Calculated properties

According to PBEsol, Mo2Ag3Co3 (space group Amm2) (-3% uniaxial strain along [010]) has a V/N of 14 Å³ per atom.
According to PET-MAD-S 1.6 (machine-learned potential), Ag4PbGeSe2Te4 (space group Cm) has a V/N of 29 Å³ per atom.
At the MACE-MPA-0 (machine-learned potential) level, tantalum trioxide (space group Pm$\bar{3}$m, #221) shows a V/N of 16 Å³ per atom.
According to SevenNet-l3i5 (machine-learned potential), Na$_2$AlBO$_4$ (space group I$\bar{4}$, #82) has a V/N of 11 Å³ per atom.
At the r2SCAN level, Mn3Se4 (space group P63/m) (spins alternating (0001) planes) shows a V/N of 23 Å³ per atom.
According to PBEsol, Zr$_2$Ta$_2$C$_3$ (space group C2/m, #12) (at 3 GPa) has a V/N of 13 Å³ per atom.
At the r2SCAN level, TaNbV$_2$GeSi (space group Pm, #6) shows a V/N of 15 Å³ per atom.
According to GAM, KBa$_2$O$_6$I (space group R$\bar{3}$, #148) has a V/N of 17 Å³ per atom.
According to SevenNet-l3i5 (machine-learned potential), FeCo$_2$Se$_4$ (space group C2/m, #12) has a V/N of 17 Å³ per atom.
In experiments on Bi2Se3 (Pnma), the volume is 28.11 Å³/atom (diffraction). At the PBEsol level, orthorhombic Bi2Se3 (space group Pnma) shows a V/N of 27 Å³ per atom.
Experimentally, unstrained Ca2Ta2O7 (Fd-3m) has a volume of 12.67 Å³/atom (diffraction). According to PBEsol, Ca2Ta2O7 (space group Fd-3m) (-0.5% uniaxial strain along [110]) has a V/N of 13 Å³ per atom.
According to OFR2, MoNi5 (space group P-62m) (at 10 GPa) has a V/N of 11 Å³ per atom.
At the PET-OMat-S (machine-learned potential) level, Al$_2$In$_2$SbTe$_3$ (space group Imm2, #44) shows a V/N of 28 Å³ per atom.
When unstrained GaAs (F-43m) is measured, the volume is 22.59 Å³/atom (diffraction). At the bond-order (force field) level, 2H-gallium arsenide (+1.5% biaxial strain in the (11-20) plane) shows a V/N of 23 Å³ per atom.
According to MS-PBEl, FeSi$_5$ (space group I4/mcm, #140) (-3% biaxial strain in the (001) plane) has a V/N of 12 Å³ per atom.
According to PET-MAD-S 1.6+D3(BJ) (machine-learned potential), HfSn2S4Se2 (space group C2/m) has a V/N of 24 Å³ per atom.